DFT results

Crystal; Symmetry; Case; Functional; Remark; Result; experiment
Sn₅Ge₁₀Si; No. 156; neutral Sn vacancy defect (Vac_Sn) (site 4 of 5), 48-site supercell, all Δμ = 0 relative to the elemental phases; r²SCAN; doubtful; defect formation energy 2.19 eV; -
La₃TlC; No. 221; neutral C vacancy defect (Vac_C), simulation box of 35 atoms; HSE06; -; density of states within about 0.4 eV of the Fermi level 0.488 states/eV per atom; -
GdCuO₂; No. 166; -; HLE16; -; net moment 1.75 μB/atom; -
Ca2LaAg2Al7; R-3m; -; r²SCAN+rVV10; doubtful: it includes the strain energy of another functional's geometry; energy of mixing from Ca3Ag2Al7 and La3Ag2Al7 in the R-3m structure -0.574 meV/atom; -
Y3Zn2Al3; Cmcm; -; r²SCAN+D3(BJ)-ATM; -; density of states within about 0.4 eV of the Fermi level 0.627 states/eV per atom; -
MgMnZn6; Amm2; (010) surface, 12.4 Å film; r²SCAN; -; net moment 0.40 μB/atom; -
Ni₃P; No. 63; -; PET-OMat-S (machine-learned potential); -; volume 11.0 Å³/atom; Ni3P (I-4): volume 10.98 Å³/atom (diffraction)
CaLa₂Se₄; No. 10; neutral antisite Ca on the La sublattice (Ca_La) (site 1 of 2), simulation box of 28 atoms; SCAN+rVV10; doubtful: the moment doesn't fit the electron count, so bands are partly filled on this k-mesh; "calculated widest gap near the Fermi level 1.681 eV; calculated gap between filled and empty levels 0.000 eV"; -
CaCu₄Zn₂; No. 139; -; PBEsol; -; "density of states within about 0.2 eV of the Fermi level 0.351 states/eV per atom; shear modulus (Hill average) 36.45 GPa; Young's modulus (Hill average) 97.40 GPa; elastic constant C11 146.3 GPa; elastic constant C12 89.76 GPa; elastic constant C13 58.23 GPa"; -
Y₂VO₅; No. 15; substitutional Ta on the Y site (Ta_Y) (6-fold site), 1/8 substitution; PBEsol; -; "net spin moment of the cell 6 μB; largest spin moment on one atom 1.149 μB"; -
Ti₃Si₅C₈; No. 156; substitutional P on the Si site (P_Si) (site 1 of 5), 5% P doping; BEEF-vdW; doubtful; net spin moment of the cell 0.988 μB; -
HgZnS₂(010) surface; No. 8; 7.9 Å thick film; r²SCAN; -; electron affinity 4.36 eV; -
juangodoyite Na₂CuC₂O₆; -; -; r²SCAN; -; largest spin moment on one atom 0.667 μB; -
Li₃Ca₃Zn₅Sn; No. 44; -; HSE06; -; volume 21.7 Å³/atom; -
Ca₂Pd₆Si(0001) surface; No. 166; 20.2 Å thick film; mBEEF; -; work function 4.46 eV; -
Nb₂Rh(101) surface; No. 140; 10.0 Å thick film; HSE06; doubtful: it includes the strain energy of another functional's geometry; surface energy 2.58 J/m2; -
U₂PN₂(112̄0) surface; No. 164; 3.7 Å thick film; LDA+SOC; doubtful: the cells may be in different spin or electronic states, so their differences needn't come from the stated change; "density of states within about 0.2 eV of the Fermi level 2.223 states/eV per atom; largest spin moment on one atom 0.949 μB; largest orbital moment on one atom, in size 1.694 μB"; -
BaMgH4; Cmcm; (110) surface, 11.8 Å film; PBEsol; -; electron affinity 1.20 eV; -
TaPd; P4/nmm; (100) surface, 9.8 Å film; MS1; -; density of states within about 0.2 eV of the Fermi level 0.939 states/eV per atom; -
Ag5Cu4; Fmm2; -; HSE06; -; density of states within about 0.2 eV of the Fermi level 0.211 states/eV per atom; -
Sr2Fe2OSe2F2; I4/mmm; -; HSE06; doubtful: it includes the strain energy of another functional's geometry; energy of formation -2.36 eV/atom; -
MoPt2Ge3; Pmc21; (010) surface, 9.3 Å film; PBEsol; -; work function 4.28 eV; -
Pb₂Sn₂SeTe₃; No. 12; -; BEEF-vdW; doubtful: it includes the strain energy of another functional's geometry; energy of formation -0.38 eV/atom; -
TlGaO₂; No. 46; substitutional Mg on the Tl site (Mg_Tl), 1/8 substitution; r²SCAN+rVV10; -; "net spin moment of the cell 1 μB; largest spin moment on one atom 0.089 μB"; -
Sn4S7O; R3; -; r²SCAN; -; "density 5.015 g/cm³; mean distance to the nearest neighbour 2.440 Å; lattice constant a 8.539 Å; lattice constant c 11.25 Å; mean distance from O to its 3 nearest neighbours 2.226 Å; mean distance from S to its 3 nearest neighbours 2.588 Å"; -
Cu₂InGaS₄; No. 121; substitutional Ag on the Cu site (Ag_Cu), 12.5% Ag doping; GW (G₀W₀@r²SCAN); -; "calculated widest gap near the Fermi level 0.932 eV; calculated gap between filled and empty levels 0.932 eV"; -
CaPdAlSi2; I-4m2; -; r²SCAN; -; density of states within about 0.2 eV of the Fermi level 0.208 states/eV per atom; -
Ba₂AuTe₂F₂; No. 115; neutral Ba vacancy defect (Vac_Ba), simulation box of 28 atoms; PBEsol; -; density of states within about 0.4 eV of the Fermi level 0.487 states/eV per atom; -
NiI₃; No. 148; 2D slab, 1-layer-thick film; r²SCAN+D3(BJ); -; energy of formation -0.37 eV/atom; -
Ta₂W₂S₅Se₃; No. 156; neutral antisite Ta on the W sublattice (Ta_W) (site 1 of 2), simulation box of 36 atoms; HSE06+D3(BJ); -; density of states within about 0.4 eV of the Fermi level 0.325 states/eV per atom; -
Cs2CdGeTe4; I-42m; (100) surface, 18.0 Å film; HISS+SOC; -; calculated band gap 1.75 eV; -
V₂Au(001) surface; No. 12; 17.7 Å thick film; r²SCAN; -; work function 4.58 eV; -